Simulation summary

hexagonal SnO2 (P6_3/mmc, hexagonal) | rigid-ion Morse (force field) | volume 29.0 Å3/atom; vs experiment: SnO2 (P42/mnm): volume 11.91 Å³/atom (diffraction)
low-temperature Ni3Sn2, +2% biaxial strain in the (001) plane | PET-MAD-S 1.6 (machine-learned potential) | volume 15.2 Å3/atom
L21 TbAu2In | GGA-PBEsol | volume 20.5 Å3/atom; vs experiment: volume 20.65 Å³/atom (diffraction)
monoclinic GeTi2O6 (C2, monoclinic) | GGA-PBE | volume 18.2 Å3/atom
trigonal NbBGe2 (P3m1, trigonal) | LDA | volume 16.2 Å3/atom
ilmenite-type KSbO3 | GGA-PBEsol | volume 15.5 Å3/atom; vs experiment: volume 15.11 Å³/atom (diffraction)
orthorhombic FeSe (Cmme, orthorhombic), at 2 GPa | LDA | volume 16.8 Å3/atom; vs experiment: FeSe (P4/nmm) at ambient pressure: volume 19.66 Å³/atom (295 K, diffraction)
rhombohedral ordered Sc0.5Ga0.5N (R-3m, rhombohedral) | MACE-MPA-0 (machine-learned potential) | volume 10.5 Å3/atom
rhombohedral CuFeMn2O6 (R3, rhombohedral) | GGA-PBEsol | volume 9.4 Å3/atom
Zr2Se3Te (P-3m1) | r²SCAN+D3(BJ) | volume 26.7 Å3/atom
orthorhombic Ni2CuSn (Ama2, orthorhombic), +1.2% biaxial strain in the (001) plane | PET-MAD-S 1.6 (machine-learned potential) | volume 13.1 Å3/atom; vs experiment: unstrained Ni2CuSn (Fm-3m): volume 13.05 Å³/atom (diffraction)
tetragonal SiAl7 (P4/mmm, tetragonal) | PET-OMAD-S (machine-learned potential) | volume 15.8 Å3/atom
trigonal ordered KGaS1.5Se0.5 (P3m1, trigonal) | PBE+D3(BJ) | volume 25.3 Å3/atom
berthierite (FeSb2S4), +1.2% biaxial strain in the (001) plane | r²SCAN | volume 20.6 Å3/atom; vs experiment: unstrained FeSb2S4 (Pnma): volume 21.65 Å³/atom (diffraction)
hexagonal NbN (P-62m, hexagonal) | MACE-MPA-0 (machine-learned potential) | volume 11.6 Å3/atom; vs experiment: NbN (Fm-3m): volume 10.50 Å³/atom (diffraction)
orthorhombic ordered BaZr0.5Ti0.5O3 (Amm2, orthorhombic), +1% biaxial strain in the (001) plane | GGA-PBEsol | volume 14.1 Å3/atom
B6N5P (Amm2) | r²SCAN+D3(BJ) | volume 10.0 Å3/atom
beta-Li3VO4, +0.75% biaxial strain in the (001) plane | PET-OMat-S+D3(BJ) (machine-learned potential) | volume 10.6 Å3/atom; vs experiment: unstrained Li3VO4 (Pmn21): volume 10.65 Å³/atom (diffraction)
orthorhombic ordered Sn0.5Ge0.5 (Imm2, orthorhombic) | GFN1-xTB (tight binding) | volume 28.5 Å3/atom
ferroelectric orthorhombic ZrO2 | RPBE | volume 11.9 Å3/atom; vs experiment: volume 11.28 Å³/atom (diffraction)
orthorhombic ZnSiN2 | PBEsol+D3 | volume 10.2 Å3/atom
tetragonal Hf3SnO8 (P-4m2, tetragonal) | PET-OMAD-S (machine-learned potential) | volume 11.1 Å3/atom
trigonal Na3ClI2 (P-3m1, trigonal), -1.5% biaxial strain in the (0001) plane | GGA-PBE | volume 30.0 Å3/atom
B2 AuMg (Pm-3m, cubic) | GGA-PBE | volume 18.0 Å3/atom; vs experiment: volume 17.31 Å³/atom (diffraction)